Crystal & Symmetry & System & Method & Remark & Result & measured \\
\hline
ordered Hf$_{0.5}$Zr$_{0.5}$GeO$_4$ & Pmm2 & - & DFT (PBEsol) & - & cell volume per atom 10.0 Å^3/atom & - \\
B2 cobalt aluminide & Pm$\bar{3}$m & +2% uniaxial deformation along [111] & r2SCAN meta-GGA & without LO-TO splitting & ω$_{max}$(Γ) 353 cm⁻¹ & - \\
Al1 Ga1 In1 O6 Sc1 & Cm & +0.8% uniaxial deformation along [010] & DFT (PBEsol) & - & first-shell Ga bond distance (max.) 1.856 Å; mean ε$_{trans}$ -0.246 % & - \\
D019 Fe3Sn & P63/mmc & - & DFT-LDA & - & net magnetic moment μ 1.64 μ_B/atom & saturation moment per atom 1.7 μB (single crystal, 2 K, SQUID magnetometry) \\
ordered Ta$_{0.5}$Nb$_{0.5}$VSi$_2$ & Pmmm & - & DFT (PBEsol) & - & cell volume per atom 14.1 Å^3/atom & - \\
GaAlAsSb & R3m & - & PET-OMat-S (machine-learned potential) & - & lowest optical-branch frequency at the BZ center (negative for an imaginary mode) 51.19 cm⁻¹ & - \\
Cs2TaNbO6 & Pmm2 & - & HSE06@PBE & - & calculated band gap E$_g$ 3.80 eV & - \\
Ag4 Br5 Na1 & C2/m & (001) in-plane biaxial strain of +0.8% & DFT (PBE) & - & first-shell Ag bond distance (max.) 2.965 Å; strain along the (001) plane normal -0.929 % & - \\
ordered EuSe$_{0.5}$Te$_{0.5}$ & R$\bar{3}$m & (0001) in-plane biaxial strain of +1.6% & DFT (PBE) & - & a-axis lattice constant 4.522 Å; unit cell dimension c 21.63 Å; crystallographic density D$_x$ 6.641 g/cc; ⟨d$_{NN}$⟩ 3.139 Å; shortest Te–neighbor distance in the first coordination shell 3.244 Å; first-shell Te bond distance (max.) 3.244 Å & - \\
Cr4 Mo3 N8 Zr1 & Cm & -2.4% uniaxial deformation along [010] & DFT (PBEsol) & - & electronic DOS in a window of about ±0.4 eV centered on the Fermi energy 0.543 states/eV per atom; ΔE vs. the undeformed cell 7.964 meV/atom; tension-positive uniaxial stress -11.51 GPa & - \\
NbSnSe3Te & P3m1 & - & rVV10 & - & electronic DOS in a window of about ±0.2 eV centered on the Fermi energy 0.653 states/eV per atom & - \\
Mo3 S5 Se3 Ta1 & Pm & - & GFN1-xTB (tight binding) & - & calculated band gap E$_g$ 0.00 eV & - \\